Computed values

Formula	Symmetry	System	Method	Result	experiment
ordered Si0.5Ge0.25Sn0.25	Cm	-	GFN1-xTB (tight binding)	volume 24.7 Å³ per atom	-
H4NBr phase IV	-	-	DFT (LDA)	G_VRH 15.37 GPa; Young's modulus (Voigt–Reuss–Hill average) 39.46 GPa; C11 49.40 GPa; C12 20.96 GPa; C44 16.18 GPa	-
LiIn	R-3m	-	DFT (r2SCAN)	volume 21.3 Å³ per atom	LiIn (Fd-3m): volume 19.53 Å³/atom (diffraction)
ordered Sc0.5Al0.5N	P3m1	on the lattice of GaAlN2	DFT-PBE	average nearest-neighbour interatomic distance 1.884 angstrom; mean distance between the scandium site and the 4 closest atoms 1.996 angstrom	-
In2AlPSb2	I-4m2	-	PET-MAD-S 1.6 (machine-learned potential)	C44 32.95 GPa; Poisson's ratio ν_H in the Hill approximation 0.295; theoretical Vickers hardness (H_v, empirical model) 3.671 GPa; isotropic aggregate V_P 4.123 km/s; transverse acoustic velocity v_T in polycrystalline form 2.222 km/s; elastic Debye temperature θ_D 238.1 K	-
ordered W0.25Mo0.75C	P63/mmc	+1.2% biaxial strain in the (0001) plane	DFT (r2SCAN)	calculated band gap E_g 0.00 eV	-
Ta2V3CN4	Amm2	-	DFT-PBEsol	mass per unit volume 10.26 g/cm³; average nearest-neighbour interatomic distance 2.112 angstrom; lattice constant a 2.734 angstrom; lattice parameter b 2.833 angstrom; c-axis length 24.36 angstrom; mean distance between the vanadium site and the 6 closest atoms 2.101 angstrom	-
InB4N5	R3m	on the lattice of GaB4N5	DFT-PBEsol	electronic density of states near the Fermi level (within about 0.2 eV) 0.115 states/eV per atom	-